Simulation summary

Calculations on orthorhombic Be1 Cd2 O3 in No. 36 with G0W0 with spin-orbit coupling yield a theoretical band gap of 2.39 eV.
With DFT-r2SCAN, we obtain for tetragonal Al1 Be1 Ga1 Ge1 N4 in No. 82 a density of 4.85 g/cc, a formation energy ΔE_cp relative to the most competing phases of 26 meV/atom and a crystal binding energy relative to isolated atoms of 5.08 eV/atom.
With DFT-PBEsol, we obtain for hexagonal Ba1 Pd1 Zn1 in No. 194 an E_f of -0.48 eV/atom.
Calculations on monoclinic Bi1 O4 Y1 in No. 13 with DFT-HSE06 yield a theoretical band gap of 2.15 eV.
Calculations on monoclinic Li2 Mg1 Se4 Sn1 in No. 4 with DFT-HSE06 yield a theoretical E_g^dir of 2.74 eV and a theoretical band gap with SOC of 2.63 eV. Experiment gives Li2 Mg1 Se4 Sn1 (orthorhombic diamond-like, Pmn21) a band gap of 2.62 eV (powder, 300 K, UV-vis-NIR diffuse reflectance).
With DFT-r2SCAN, we obtain for cubic Au1 Be1 in No. 198 an E_f of -0.13 eV/atom.
Calculations on rhombohedral Ba2 Nb1 O6 Zr1 in No. 146 with DFT-r2SCAN yield a total magnetic moment per atom of 0.00 μ_B/atom.
With G0W0 from r2SCAN, we obtain for Ba2SnS4 in P21/c a theoretical direct–fundamental quasiparticle gap difference (G₀W₀, electron–hole interaction neglected) of 0.00 eV.
With DFT-r2SCAN, we obtain for cubic Al4 Co1 Mn8 Ni3 in No. 215 a bulk elastic modulus of 107 GPa.
With DFT-r2SCAN, we obtain for Ga(NO2)3 in R-3c a modulus of elasticity in shear of 9 GPa and a Young's modulus of 23 GPa.
Calculations on triclinic Li3Cu(SO4)2·2H2O in No. 1 with DFT-r2SCAN yield a self-trapped hole (STH) binding energy of 1.35 eV and a hole polaron level depth (ε_pol − E_VBM) of 2.76 eV.
Calculations on trigonal Ac1 Li1 Mg7 N16 Zn15 in No. 156 with r2SCANh yield a theoretical band gap of 1.30 eV.
Calculations on rhombohedral Er1 Rb1 S2 in No. 166 with DFT-HSE06 (remark: 4f levels left out) yield a theoretical band gap of 3.26 eV.
With r2SCAN+D4, we obtain for a tetragonal Cu1 I4 Y1(1 1 0) slab in No. 125 a surface formation energy of 0.16 J/m2.
With DFT-r2SCAN, we obtain for the (11-20) surface of GaTa4Te8 in R3m (remark: on (11−20), next to Ta) a CH4 dissociated-state energy with the fragments next to each other (r2SCAN meta-GGA) of 0.17 eV.
With r2SCAN+rVV10, we obtain for triclinic Na1 S3 Tl1 in No. 2 a mean atomic volume of 24.2 Å3/atom.